{"compound": "cubic perovskite CsCdF3", "space_group": "No. 221", "system": "+1% biaxial strain in the (001) plane", "method": "rSCAN", "volume per atom [Å^3/atom]": 18}
{"compound": "ScGaN2", "space_group": "P3m1", "system": "-2% biaxial strain in the (0001) plane", "method": "MACE-MPA-0 (machine-learned potential)", "volume per atom [Å^3/atom]": 13}
{"compound": "CaGaO", "space_group": "No. 129", "method": "r²SCAN+D3(BJ)", "volume per atom [Å^3/atom]": 16}
{"compound": "Cd2MgS3", "space_group": "No. 44", "method": "LDA", "volume per atom [Å^3/atom]": 24}
{"compound": "TiZr2N3", "space_group": "No. 139", "method": "LDA", "volume per atom [Å^3/atom]": 11}
{"compound": "rocksalt CaO", "observed": "volume = 13.94 Å³/atom (298 K, diffraction)", "method": "PET-MAD-S 1.6 (machine-learned potential)", "volume per atom [Å^3/atom]": 14}
{"compound": "CaAl2Si2", "space_group": "No. 164", "observed": "volume = 21.11 Å³/atom (diffraction)", "method": "vdW-DF-C09", "volume per atom [Å^3/atom]": 21}
{"compound": "cubic VFeSb", "method": "GGA-PBEsol", "volume per atom [Å^3/atom]": 16}
{"compound": "3R-CaSi2", "observed": "CaSi2 (P-3m1): volume = 22.25 Å³/atom (diffraction)", "method": "r²SCAN", "volume per atom [Å^3/atom]": 22}
{"compound": "Cs2AgSbCl6 double perovskite", "space_group": "No. 225", "observed": "volume = 30.32 Å³/atom (213 K, diffraction)", "method": "SCAN", "volume per atom [Å^3/atom]": 30}
{"compound": "W3Cu", "space_group": "No. 221", "method": "PET-OMat-S (machine-learned potential)", "volume per atom [Å^3/atom]": 15}
{"compound": "SrAl2Si2", "space_group": "No. 164", "method": "GGA-PBEsol", "volume per atom [Å^3/atom]": 22}
{"compound": "rocksalt ScAs", "observed": "volume = 20.39 Å³/atom (diffraction)", "method": "GGA-PBE", "volume per atom [Å^3/atom]": 21}
{"compound": "beta-PbO2", "space_group": "P42/mnm", "observed": "volume = 13.88 Å³/atom (diffraction)", "method": "r²SCAN", "volume per atom [Å^3/atom]": 14}
{"compound": "YAgSn", "space_group": "No. 186", "method": "GGA-PBEsol", "volume per atom [Å^3/atom]": 23}
{"compound": "β-LiAl", "system": "+2% biaxial strain in the (001) plane", "method": "PET-OMat-S (machine-learned potential)", "volume per atom [Å^3/atom]": 16}
{"compound": "NaZnSb", "space_group": "No. 129", "system": "+1% biaxial strain in the (001) plane", "observed": "unstrained NaZnSb (P4/nmm): volume = 24.61 Å³/atom (diffraction)", "method": "PET-OMAD-S (machine-learned potential)", "volume per atom [Å^3/atom]": 24}
{"compound": "ScAuGe", "space_group": "No. 186", "system": "-1.5% biaxial strain in the (0001) plane", "observed": "unstrained ScAuGe (P63mc): volume = 18.34 Å³/atom (diffraction)", "method": "AM05", "volume per atom [Å^3/atom]": 18}
{"compound": "CaSn", "space_group": "No. 63", "method": "PET-OMat-S (machine-learned potential)", "volume per atom [Å^3/atom]": 31}
{"compound": "AuAgIn", "space_group": "No. 216", "method": "r²SCAN", "volume per atom [Å^3/atom]": 22}
{"compound": "hcp Re", "system": "-1.2% biaxial strain in the (0001) plane", "observed": "unstrained Re (P63/mmc): volume = 14.71 Å³/atom (diffraction)", "method": "AM05", "volume per atom [Å^3/atom]": 14}
{"compound": "NbTaRuC", "space_group": "No. 187", "method": "r²SCAN", "volume per atom [Å^3/atom]": 14}
{"compound": "NaTlO2", "space_group": "No. 166", "method": "GGA-PBEsol", "volume per atom [Å^3/atom]": 13}
{"compound": "NaCl-type ScS", "observed": "volume = 17.23 Å³/atom (diffraction)", "method": "LDA", "volume per atom [Å^3/atom]": 17}